DFT results

cubic perovskite potassium cobalt trifluoride
functional: MACE-MPA-0 (machine-learned potential)
volume: 14.3 A^3/atom
measured: volume = 13.49 Å³/atom (diffraction)

ZrSe2 (zirconium(IV) selenide) (space group P-3m1), uniaxial strain ∥ [11-20]: -1.5%
functional: GFN1-xTB (tight binding)
remark: doubtful: it relaxed to a cell whose proportions differ from the given one's by over 8%
min. optical phonon freq. at Γ (imag. as negative): 127.4 cm⁻¹

ZrTi3O8 (space group Pmmm)
functional: PET-OMat-S+D3(BJ) (machine-learned potential)
volume: 11.1 A^3/atom

Ge2SiC (space group Pmm2), at 6 GPa
functional: vdW-DF-cx
mean density of states in a window of roughly ±0.2 eV centred on E_F: 0.137 states/eV per atom

Ga2S3 (space group Cc), on the lattice of Ga2Se3
functional: LDA
effective mass of electrons: 0.24 m_e

SrMgTi2O6 (space group Fm-3m)
functional: MACE-MPA-0 (machine-learned potential)
B_0: 181 GPa

TiO2 (titania) (space group P3_121), uniaxial strain ∥ [11-20]: +1%
functional: PBE
remark: doubtful
reciprocal of the direction-averaged inverse hole effective mass: 1.702 m_e
measured: unstrained TiO2 (anatase, I41/amd): hole mass = 0.8 m_e (298 K)

Mo2S3Se (space group P3m1)
functional: GW (G0W0@PBE)
remark: doubtful
calculated electronic band gap: 1.04 eV
measured: Mo2S3Se (alloy, P63/mmc): optical gap = 1.79 eV (1 layer, photoluminescence)